DFT results

zinc-blende BeS in F-43m by DD-RSH-CAM -> calculated Eg^dir 7.445 eV
β-InSe, -2% biaxial strain in the (0001) plane by PBEsol+D3 -> calculated Eg^dir 0.733 eV [measured: InSe (P63/mmc): band gap 1.34 eV (as the energy of the lowest free exciton, at 17 K, by optical absorption, on a single crystal)]
Rb2SrSn2S4 in C2/m, +2% biaxial strain in the (001) plane, other dimensions held by evGW@r2SCAN -> calculated Eg^dir 2.187 eV
rhombohedral Sr₃Sc₄O₉ in #146 by HSE06 hybrid DFT -> calculated Eg^dir 5.443 eV
tetragonal ordered GaP₀.₈₇₅Sb₀.₁₂₅ in #121, +1.6% biaxial strain in the (001) plane by HSE06 hybrid DFT -> calculated Eg^dir 1.797 eV
InGaS3 in Cmc21, +0.5% uniaxial strain along [001] by r2SCAN+D3(BJ) -> calculated Eg^dir 2.376 eV [measured: unstrained InGaS3 (P61): band gap 2.73 eV (imaging spectroscopic ellipsometry)]
tetragonal B₇N₂P₅ in #119 by r2SCAN meta-GGA -> calculated Eg^dir 0.767 eV
scheelite-type YVO4 in I41/a by HSE06 hybrid DFT -> calculated Eg^dir 4.489 eV, reciprocal of the direction-averaged inverse hole effective mass 2.332 m₀ [measured: YVO4 (I41/amd): optical gap 3.78 eV (at an unstated temperature, by optical absorption, on a single crystal)]
trigonal BaTaSbO₆ in #149 by HSE06 hybrid DFT -> calculated Eg^dir 4.430 eV, median optical transition energy 10.64 eV
2H-WSe2 in P63/mmc, +2.25% shear strain between [1-100] and [11-20] by mTASK -> calculated Eg^dir 1.695 eV [measured: WSe2 (P63/mmc): smallest direct gap 1.69 eV (as the energy of the A exciton, extrapolated to 0 K, by reflectance contrast spectroscopy, on a flake 20 nm thick)]
cubic Sr₂ScAuO₆ in #225 by PBEsol0 -> calculated Eg^dir 3.933 eV
AlB2N2P in P3m1, at 6 GPa by ωB97X -> calculated Eg^dir 6.767 eV
tetragonal K₅AgO₂Se in #123, -1% uniaxial strain along [001] by DFT-LDA -> calculated Eg^dir 1.528 eV
tetragonal YGe₂TaO₈ in #119, +4.5% uniaxial strain along [001] by HSE03 -> calculated Eg^dir 4.598 eV
orthorhombic BaGa₂Se₄ in #66 by vdW-DF2 -> calculated Eg^dir 1.589 eV
C4H8N2O2Se in P-1, +0.5% biaxial strain in the (010) plane by HSE06+D3 -> calculated Eg^dir 3.508 eV, reciprocal of the direction-averaged inverse hole effective mass 4.043 m₀, average in-plane stress (tensile positive) 0.143 GPa
rhombohedral COTe in #160, +2% uniaxial strain along [11-20] by optB88-vdW -> calculated Eg^dir 2.812 eV
rhombohedral Rb₅AgAs₂ in #166 by HSE06 hybrid DFT -> calculated Eg^dir 1.314 eV, reciprocal of the direction-averaged inverse hole effective mass 1.219 m₀
orthorhombic CsInHgSe₂ in #67 by HSE06 hybrid DFT (remark: doubtful: the gap is so narrow that the bands may be crossed or inverted) -> calculated Eg^dir 0.136 eV
GeH3Cl in Cmc21, +1% biaxial strain in the (001) plane by HSE06+D3 -> calculated Eg^dir 6.298 eV, E_strained − E_unstrained -0.020 meV/atom, average in-plane stress (tensile positive) 0.118 GPa
rhombohedral PbZnSSe in #160, at 0.5 GPa by HSE06 hybrid DFT -> calculated Eg^dir 1.651 eV
trigonal GeSc₄Se₇ in #164 by MGGAC -> calculated Eg^dir 1.979 eV
monoclinic C₄HN₅ in #14 by r2SCAN meta-GGA -> calculated Eg^dir 4.238 eV
rhombohedral SrAl₂HfO₆ in #155 by GW (G₀W₀@PBEsol) -> calculated Eg^dir 5.519 eV